Simulation summary

beta-AlNaO2 | r2SCAN | incompressibility: 88 GPa
TiCo6Ge6 (titanium cobalt germanide) [P6/mmm] | r2SCAN | incompressibility: 191 GPa
L12 GaFe3 | r2SCAN | incompressibility: 175 GPa
cubic antiperovskite Sr3AsN | r2SCAN | incompressibility: 52 GPa
intermetallic LuCo2 [Fd-3m] | LDA | incompressibility: 183 GPa
Ba2ZnO3 (barium zinc oxide) [Pnma] | r2SCAN | incompressibility: 84 GPa
tetragonal Ruddlesden-Popper Hf2Sr3O7 | r2SCAN | incompressibility: 146 GPa
Rb2Na4Co2O5 [P42/mnm] | r2SCAN+rVV10 | incompressibility: 50 GPa
C14 TiZn2 [P63/mmc], no spin | r2SCAN | incompressibility: 124 GPa
ScGa7N8 (scandium gallium nitride) [Cm] | r2SCAN | incompressibility: 187 GPa
MgZnTe2 (magnesium zinc telluride) [Pmn21] | r2SCAN+rVV10 | incompressibility: 45 GPa
SrRh2H7 (strontium rhodium hydride) [Cmmm] | r2SCAN | incompressibility: 101 GPa
rutile-type RuO2 | r2SCAN | incompressibility: 264 GPa [experiment: bulk modulus 270 GPa (rutile, isothermal)]
intermetallic Hf6Fe5Cu [Immm] | r2SCAN | incompressibility: 149 GPa
Heusler-type Mn3Si | r2SCAN | incompressibility: 194 GPa
ZrNiGa [P-62c] | r2SCAN | incompressibility: 153 GPa
D03 W3Ta | r2SCAN | incompressibility: 292 GPa
KCaP (potassium calcium phosphide) [P4/nmm] | r2SCAN | incompressibility: 26 GPa
Ca2CrO4 [Pna21] | r2SCAN+U | incompressibility: 97 GPa
Fe2P3O10 [P21/m] | r2SCAN+U | incompressibility: 111 GPa
WC-type NbN | r2SCAN | incompressibility: 332 GPa [experiment: NbN (hexagonal epsilon-NbN, P63/mmc): bulk modulus 360 GPa (powder, synchrotron XRD in diamond-anvil cell)]
forsterite (Mg2SiO4) | r2SCAN+rVV10 | incompressibility: 135 GPa [experiment: bulk modulus 128 GPa (orthorhombic, polycrystal, 293 K)]
FeAl2Si2 (iron aluminum silicide) [C2/m] | r2SCAN | incompressibility: 120 GPa
intermetallic Ta3Ni4 [I4/mmm] | r2SCAN | incompressibility: 231 GPa
Mn3CoGe [P213] | r2SCAN | incompressibility: 128 GPa
Ni3Mo2O8(TeO3) [C2/m] | r2SCAN+U | incompressibility: 106 GPa
bilayer Ruddlesden-Popper Mo2Sr3O7 | r2SCAN | incompressibility: 159 GPa
Sc2SnO2 (scandium tin oxide) [I4/mmm] | r2SCAN | incompressibility: 80 GPa
rock-salt RbF [Fm-3m], spin-restricted | r2SCAN | incompressibility: 30 GPa [experiment: RbF (rocksalt, Fm-3m): bulk modulus 27 GPa (adiabatic)]
Sr3Fe2O5 (strontium iron oxide) [Immm] | r2SCAN | incompressibility: 110 GPa
intermetallic ScNbFe4 [F-43m] | r2SCAN | incompressibility: 136 GPa
Cs3NbCl8 (cesium niobium chloride) [P63mc] | r2SCAN+rVV10 | incompressibility: 14 GPa